Computed values

DFT-r2SCAN gives Zr2ZnN (#166) a ħω_p (intraband, unscreened) of 3.92 eV, a smallest eigenvalue of the unscreened plasma frequency tensor of 3.40 eV, a lowest plasmon energy of 14.11 eV, a solar-weighted absorptance of an optically thick sample of 45 %, a daylight transmittance of a 10 nm film of 22 % and a hyperbolic bandwidth of 0.00 eV.

r2SCAN+rVV10 predicts that NaLiHfBr6 (P-31c) has an electron effective mass m_n* (density of states) of 10 m₀, a conduction band effective density of states N_c at 300 K of 8.2e+20 per cm³, an energy separation to the next conduction band of 0.00 eV, a hole effective mass m_p* of 2.7 m₀, a hole density-of-states effective mass of 6.6 m₀ and an effective DOS N_v (T = 300 K) of 4.3e+20 per cm³.

DFT-r2SCAN gives RbTbP4O12 (#14) a main component V_zz of the EFG tensor at Rb of -3.29 ×10²¹ V/m², a quadrupole asymmetry parameter for rubidium of 0.47, an absolute value of the nuclear quadrupole coupling constant of rubidium of 10.6 MHz and a Rb NQR frequency ν_NQR (highest line) of 5.49 MHz.

DFT-HSE06 predicts that Ag2In2SiSe6 (#9) has a computed direct band gap of 1.42 eV and a computed SOC-corrected band gap of 1.41 eV. Measurements on Ag2In2SiSe6 (Cc) find an optical gap of 1.72 eV (single crystal, 200 K) and a band gap of 1.76 eV (100 K, optical absorption edge).

DFT-r2SCAN gives ZrTi4Co (#12) a total magnetic moment per atom of 0.00 μB per atom.

r2SCAN+rVV10 predicts that Rb2YBiSe4 (#10) has a 44 component of the elastic stiffness tensor in Voigt notation of 26.5 GPa, a 55 component of the elastic stiffness tensor in Voigt notation of 26.7 GPa, a 66 component of the elastic stiffness tensor in Voigt notation of 27.2 GPa, a 15 component of the elastic stiffness tensor in Voigt notation of -11.7 GPa, a 25 component of the elastic stiffness tensor in Voigt notation of 11.9 GPa and a 35 component of the elastic stiffness tensor in Voigt notation of 0.2 GPa.

DFT-r2SCAN gives LaCu9Si4 (#140) an interband contribution to ε_2 at 3 eV of 15 and an interband contribution to ε_2 at 5 eV of 7.7.

r2SCAN shifted to the HSE06 gap predicts that SrMnSbF (#129) has a n(0) of 2.78, an electronic contribution to the dielectric constant of 7.72, an optical constant n at 589 nm of 3.16, a Δn (long-wavelength limit) of 0.289, a birefringence at 589 nm of 0.253 and an optical absorption edge at 1 μm⁻¹ (direct transitions only) of 1.56 eV.